When Cu3FO4S in P-43m is calculated with DFT (r2SCAN), the average volume per atom is 11.1 Å^3/atom. We ran TPSS on MgO in Pm-3m (at p = 16 GPa) and found that its average volume per atom is 8.4 Å^3/atom. In the lab, MgO (Fm-3m) at ambient pressure shows a volume of 9.34 Å³/atom (diffraction).